| Compound | Symmetry | Theory | Remark | K0 [GPa] | experiment |
|---|---|---|---|---|---|
| GaSb-I | - | PBE0 | - | 55 | bulk modulus = 55 GPa (crystalline) |
| diaspore (AlO(OH)) | Pnma | HSE06 | - | 155 | bulk modulus = 145.3 GPa (ultrasonics by Haussühl) |
| LiGdF4 | I41/a | PBE+D3 | - | 80 | bulk modulus = 76 GPa (Birch-Murnaghan fit) |
| ZnAl₂O₄ spinel | - | r2SCAN+D3 | - | 217 | bulk modulus = 201.7 GPa (gahnite, powder, isothermal, third-order Birch-Murnaghan, unusually high K' = 7.62) |
| cubanite (CuFe₂S₃) | Pnma | LDA, Reuss's bound, as under hydrostatic pressure | it relaxed far from the starting structure | 108 | bulk modulus = 55.3 GPa (orthorhombic cubanite, single crystal, 300 K, single-crystal X-ray compression) |
| monticellite (CaMgSiO₄) | - | vdW-DF-cx | - | 105 | bulk modulus = 113 GPa (monticellite, 300 K) |
| chalcopyrite ZnSnAs₂ | I-42d | BEEF-vdW | - | 50 | - |
| layered LiCoO₂ | R-3m | PET-OMat, Reuss's bound at 300 K, on a structure that the potential relaxed and DFT didn't | - | 126 | bulk modulus = 149 GPa (powder, high-pressure X-ray diffraction) |
| rocksalt RbBr | - | HSE06 | - | 13 | bulk modulus = 13 GPa (polycrystal, 298 K) |
| V₂GeC | P6₃/mmc | optB88-vdW | - | 180 | bulk modulus = 165 GPa (MAX phase) |
| pseudobrookite MgTi₂O₅ | - | BEEF-vdW | - | 156 | bulk modulus = 158 GPa (karrooite, pseudobrookite type, disordered cations, isothermal, K' fixed at 4, high-pressure X-ray diffraction) |
| BaMnF₄ | Cmc2₁ | vdW-DF3-opt2 | - | 55 | - |
| Pb₅Ge₃O₁₁ | P3 | LAK | - | 39 | bulk modulus = 39.44 GPa (trigonal, single crystal, 298 K, Hill average of single-crystal constants, adiabatic, resonance) |
| hcp Sc | - | r2SCAN+D4 | - | 58 | bulk modulus = 56.7 GPa (298 K) |
| Y-123 (Ba₂YCu₃O₇) | - | r2SCAN+D4, Reuss's bound, as under hydrostatic pressure | - | 125 | bulk modulus = 106 GPa (powder, 0 K, ultrasonic pulse-echo) |
| tellurantimony (Sb₂Te₃) | - | r2SCANh | - | 22 | bulk modulus = 36.1 GPa (alpha, rhombohedral, powder, equation of state from earlier experiments) |